Crystal & Space group & System & Theory & Remark & Result & observed \\
\hline
rhombohedral PbSiGe2 & R3m, No. 160 & - & revPBE & doubtful: it includes the strain energy of another functional's geometry & heat of formation 0.25 eV atom⁻¹ & - \\
BaPbZr2O6 & Pmm2 & +3% uniaxial strain along [001] & LDA & doubtful & avg. NN distance rNN 2.141 Å & - \\
rhombohedral BiLiO3 & R-3, No. 148 & - & LDA & doubtful: it includes the strain energy of another functional's geometry & heat of formation -1.46 eV atom⁻¹ & - \\
BaSrNb2O6 & P4/mmm & on the lattice of BaSrPb2O6 & PBEsol & - & avg. NN distance rNN 2.301 Å; average nearest-neighbor distance at the 6-coordinate Nb site 2.126 Å & - \\
4H-ZnS & - & biaxial ε∥ = -2.25%, (0001) plane & Stillinger-Weber (force field) & without LO-TO splitting & ω_max(Γ) 484 cm^-1 & unstrained ZnS (F-43m): highest zone-centre phonon = 277 cm⁻¹ (Raman scattering at room temperature) \\
monoclinic Sn8S7Se & P2/m, No. 10 & - & vdW-DF-cx & - & theoretical E_gap 0.00 eV & - \\
rhombohedral B4N3P & R-3m, No. 166 & - & r²SCAN+D3(BJ) & doubtful & hole eff. mass (directional harmonic avg.) 1.030 m0 & - \\
wurtzite AlP & P63mc & - & GFN1-xTB (tight binding) & - & volume per atom 21.5 Å^3/atom & - \\
rhombohedral SnZnO3 & R32, No. 155 & relaxed from R3 & PBEsol & - & min. optical phonon freq. at Γ (imag. as negative) 99.46 cm^-1 & - \\
cubic RuO4 & - & pressure: 2 GPa & r²SCAN+D3(BJ) & - & volume per atom 13.3 Å^3/atom & - \\
Sn5O6 & P21/c & - & PBE0 & - & theoretical E_gap 3.15 eV & - \\
rhombohedral AlGa3O6 & R3, No. 146 & - & mBJ & - & theoretical E_gap 4.98 eV & Al0.5Ga1.5O3 (alloy, monoclinic beta, C2/m): band gap = 5.15 eV (film, XPS energy loss onset) \\
IrNiCuAl & P4mm & - & PBEsol & - & volume per atom 12.3 Å^3/atom & - \\
orthorhombic PbTlI3 & Cmcm, No. 63 & under +1.5% shear between [001] and [100] & PBE & - & hole eff. mass (directional harmonic avg.) 0.811 m0; energy relative to the unstrained structure 0.148 meV/atom; shearing stress (τ) 0.073 GPa & - \\
tetragonal Al2GaInN4 & I-4, No. 82 & +2.4% axial strain in the [100] direction & PBEsol & - & theoretical minimum direct band gap 2.265 eV & - \\
orthorhombic Co2Si & - & ferromagnetically ordered & WC & - & net magnetic moment μ 0.16 Bohr magnetons per atom & - \\